Cd3Zn5S8 [No. 156]
functional: PBEsol
lowest ω_opt(Γ) (< 0 if imaginary): 20.17 cm⁻¹

ZnIn2S4 [No. 82]
functional: PBEsol
elastic stiffness constant C13: 27.18 GPa
elastic stiffness constant C33: 54.25 GPa
elastic stiffness constant C44: 27.48 GPa
Hill-averaged Poisson ratio: 0.267
aggregate compressional wave velocity VP: 3.835 km/s
polycrystalline transverse sound velocity: 2.162 km/s

Na2ZrMoO6 [No. 146]
functional: PBEsol
average volume per atom: 12.1 Å3/atom

chalcopyrite CuInTe2
functional: PW91
average volume per atom: 31.0 Å3/atom
expt.: volume 29.33 Å³/atom (diffraction)